{"compound": "C40 NbSi2", "space_group": "P6422", "method": "WC", "volume [Å³ per atom]": 14, "measured": "volume 14.60 Å³/atom (diffraction)"}
{"compound": "antiperovskite Gd₃AlC", "system": "-3.6% (001) biaxial strain", "method": "SevenNet-0 (machine-learned potential)", "volume [Å³ per atom]": 23}
{"compound": "LaEu3Fe4C4", "space_group": "I4mm", "method": "r²SCAN", "volume [Å³ per atom]": 16}
{"compound": "Ti₃S₅Se", "space_group": "R3", "method": "LDA", "volume [Å³ per atom]": 18}
{"compound": "ZrWSn₂S₈", "space_group": "C2/m", "method": "HSE06", "volume [Å³ per atom]": 24}
{"compound": "Lu₂CrO₆", "space_group": "I-42m", "method": "r²SCAN", "volume [Å³ per atom]": 13}
{"compound": "SrCaZnN2", "space_group": "I4mm", "method": "PBEsol", "volume [Å³ per atom]": 17}
{"compound": "SrCaMgP₂", "space_group": "Cmc2₁", "method": "PBEsol", "volume [Å³ per atom]": 24}
{"compound": "In₂GaAl₃As₆", "space_group": "P31m", "method": "SevenNet-l3i5 (machine-learned potential)", "volume [Å³ per atom]": 26}
{"compound": "Pb₃SnO₆", "space_group": "R-3", "system": "P = 6 GPa", "method": "PBEsol", "volume [Å³ per atom]": 14}
{"compound": "V7Ge", "space_group": "Pm-3", "method": "BEEF-vdW", "volume [Å³ per atom]": 14}
{"compound": "ordered HfSSe₀.₅Te₀.₅", "space_group": "P3m1", "method": "r²SCAN+rVV10", "volume [Å³ per atom]": 25}
{"compound": "BaAuSn₂Ge", "space_group": "I4mm", "method": "PBEsol", "volume [Å³ per atom]": 26}
{"compound": "Ti₂B", "space_group": "R3m", "method": "HSE06", "volume [Å³ per atom]": 13}
{"compound": "Na₂ThP₂", "space_group": "P-3m1", "system": "[0001] axis strained uniaxially by +4.5%", "method": "r²SCAN", "volume [Å³ per atom]": 25}
{"compound": "Al₆SbAs₅", "space_group": "Cm", "method": "PET-MAD-S 1.6 (machine-learned potential)", "volume [Å³ per atom]": 25}
{"compound": "elpasolite Cs2KInF6", "space_group": "Fm-3m", "method": "PBEsol", "volume [Å³ per atom]": 20}
{"compound": "ordered ZnSe₀.₆₂₅Te₀.₃₇₅", "space_group": "P3m1", "method": "PBEsol", "volume [Å³ per atom]": 24}
{"compound": "magnesium germanium phosphide", "space_group": "I-42d", "system": "[001] axis strained uniaxially by +0.8%", "method": "PBEsol", "volume [Å³ per atom]": 22}
{"compound": "W₄NbMo₃", "space_group": "Cm", "method": "HSE06", "volume [Å³ per atom]": 16}
{"compound": "ScAuGaAl₄", "space_group": "P4/mmm", "method": "PET-MAD-S 1.6 (machine-learned potential)", "volume [Å³ per atom]": 18}
{"compound": "SrCa3Ag6Ge2", "space_group": "R3m", "method": "r²SCAN", "volume [Å³ per atom]": 23}
{"compound": "K2Ag2SeTe", "space_group": "P-6m2", "method": "PET-OMAD-S (machine-learned potential)", "volume [Å³ per atom]": 29}
{"compound": "V", "space_group": "Pm-3n", "method": "r²SCAN", "volume [Å³ per atom]": 14, "measured": "V (Im-3m): volume 13.72 Å³/atom (diffraction)"}